Calculated properties

Formula; Symmetry; Theory; Result; experimental value
Sc2HfRh3Ge3 (scandium hafnium rhodium germanide); Amm2; DFT-r2SCAN; "scandium electric field gradient (Vzz) -0.61 ×10²¹ V/m²; EFG asymmetry parameter η at the Sc site 0.11; Sc quadrupolar coupling magnitude 3.22 MHz; highest Sc NQR frequency 0.690 MHz; hafnium electric field gradient (Vzz) 2.79 ×10²¹ V/m²; EFG asymmetry parameter η at the Hf site 0.47"; -
SrCa4Co2N4; P4/ncc; r2SCAN shifted to the HSE06 gap; "theoretical blueshift of the absorption onset from the bandgap 0.04 eV; energy at which direct absorption first reaches 10 per micrometre 2.10 eV; α_dir(589 nm) 10 per μm; ideal solar cell efficiency for a 0.5 μm thick absorber with direct absorption only 26.8 %"; -
TiCoPt2; I4/mmm; DFT-r2SCAN; D(EF) 0.44 per eV per atom; -
BC9N2Br2Cl5F2; P-1; r2SCAN+rVV10; "4p orbital population per Br atom (occupied states) 4.9; normalized first moment of the occupied Br 4p projected density of states about the VBM -2.84 eV; 3p orbital population per Cl atom (occupied states) 5.0; normalized first moment of the occupied Cl 3p projected density of states about the VBM -3.84 eV; 2p orbital population per F atom (occupied states) 5.5; normalized first moment of the occupied F 2p projected density of states about the VBM -4.76 eV"; -
Ag3AsSe3; R3c; DFT-r2SCAN; "selenium electric field gradient (Vzz) 28.8 ×10²¹ V/m²; EFG asymmetry parameter η at the Se site 0.21"; -
Ti6GaP2 (titanium gallium phosphide); P-62m; DFT-r2SCAN; theoretical Eg 0.00 eV; -
La6Si7Br3; Pmmn; DFT-r2SCAN; compression modulus 60 GPa; -
CeCrGe3 (cerium chromium germanide); P6_3/mmc; DFT-r2SCAN; "average QTAIM atomic volume of Ce 20.5 Å^3; average QTAIM atomic volume of Cr 12.1 Å^3; average QTAIM atomic volume of Ge 21.2 Å^3"; -
Ba2RhInN (barium rhodium indium nitride); P4/mmm; r2SCAN+rVV10; "5p orbital population per In atom (occupied states) 2.4; EF-referenced center of mass of the occupied In 5p partial DOS -1.03 eV; 2p orbital population per N atom (occupied states) 4.2; EF-referenced center of mass of the occupied N 2p partial DOS -4.00 eV"; -
Ba2Pt6AlSi (barium platinum aluminum silicide); R-3m; DFT-r2SCAN; "N_5d(EF) of Ba in states/(eV·Ba atom) 0.40; N_5d(EF) of Pt in states/(eV·Pt atom) 0.46; N_3p(EF) of Al in states/(eV·Al atom) 0.37; N_3p(EF) of Si in states/(eV·Si atom) 0.87"; -
intermetallic Ca3NiSn3; C2/m; DFT-r2SCAN; worst-axis resistivity scaling figure of merit ρ0 × λ 59.2 ×10⁻¹⁶ Ω m²; -
GdHI2; P6_3/mmc; r2SCAN+rVV10; "effective mass of holes in the a–b plane 1.4 m₀; c-axis hole mass mh,c 0.91 m₀"; -
KBa4Sb3O; I4/mcm; r2SCAN+rVV10; "n-type DOS effective mass 5.9 m₀; NC (300 K) 3.6e+20 per cm³; energy separation to the next conduction band 0.00 eV; hole effective mass 3.3 m₀; effective hole mass for density of states calculations 5.2 m₀; effective DOS Nv (T = 300 K) 3e+20 per cm³"; -
NiMnTe (nickel manganese telluride); F-43m; r2SCAN with spin–orbit coupling; magnetic polarization J (spin only) 1.08 T; -
CaMo2O4 (calcium molybdenum oxide); Pmmn; r2SCAN+U shifted to the HSE06 gap; "energy at which direct absorption first reaches 1 per micrometre 2.86 eV; theoretical blueshift of the absorption onset from the bandgap 0.05 eV; energy at which direct absorption first reaches 10 per micrometre 3.37 eV; α_dir(589 nm) 0.00 per μm; ideal solar cell efficiency for a 0.5 μm thick absorber with direct absorption only 6.1 %"; -
LaPdAl2Ge (lanthanum palladium aluminum germanide); I4mm; DFT-r2SCAN; "shortest Pd–Al bond length 2.46 Å; shortest Pd–Ge bond length 2.52 Å; shortest La–Ge bond length 3.15 Å"; -
intermetallic CaPt3Al6; P2_1/m; DFT-r2SCAN; "calcium electric field gradient (Vzz) -1.20 ×10²¹ V/m²; EFG asymmetry parameter η at the Ca site 0.84; Ca quadrupolar coupling magnitude 1.18 MHz; highest Ca NQR frequency 0.235 MHz"; -
CdAl2I8; C2/m; r2SCAN+rVV10; "hole effective mass along the b axis 0.81 m₀; effective hole mass along a direction tilted 2° from the c axis 4.9 m₀; mh at 2° to the (100) plane normal 12 m₀"; -
intermetallic Sc2Pt3In5; Cmc2_1; DFT-r2SCAN; "3d orbital population per Sc atom (occupied states) 1.7; EF-referenced center of mass of the occupied Sc 3d partial DOS -2.01 eV; 5d orbital population per Pt atom (occupied states) 9.0; EF-referenced center of mass of the occupied Pt 5d partial DOS -3.54 eV; 5s orbital population per In atom (occupied states) 1.1; EF-referenced center of mass of the occupied In 5s partial DOS -6.08 eV"; -
LiVO2(IO3)2; P2_1/c; DFT-r2SCAN; mean atomic volume 13.0 Å^3/atom; volume = 13.16 Å³/atom (290 K, diffraction)
CaPdGaGe2 (calcium palladium gallium germanide); I4mm; DFT-r2SCAN; "N_3d(EF) of Ca in states/(eV·Ca atom) 0.21; N_4d(EF) of Pd in states/(eV·Pd atom) 0.15; N_4s(EF) of Ga in states/(eV·Ga atom) 0.050; N_4p(EF) of Ga in states/(eV·Ga atom) 0.30; N_4s(EF) of Ge in states/(eV·Ge atom) 0.042; N_4p(EF) of Ge in states/(eV·Ge atom) 0.23"; -
Li2(OH)At; Pnma; DFT-HSE06; theoretical Eg 4.33 eV; -
PbAlTeO6; P-31c; DFT-r2SCAN; "CIE L* 46; a* value -3; CIELAB b* (+ yellow, − blue) -11; metric chroma C*ab 11"; -
Zn2In2Ga15; R-3m; DFT-r2SCAN; "real part of the dielectric function at 633 nm -39; imaginary part of the relative permittivity at 633 nm 30"; -